DFT (PBEsol) run on SrPdH2 (No. 166) (remark: doubtful) finished: mean electronic dielectric constant ε∞ = 10.51, n∞ (orientational average) = 3.242
DFT-LDA run on perovskite KTaO3, [001], [110] shear strain component = +1.8% finished: mean electronic dielectric constant ε∞ = 5.527, n∞ (orientational average) = 2.351 [expt.: unstrained KTaO3 (Pm-3m): electronic permittivity 4.592, refractive index 2.152 (single crystal, refractive index at 1539 nm)]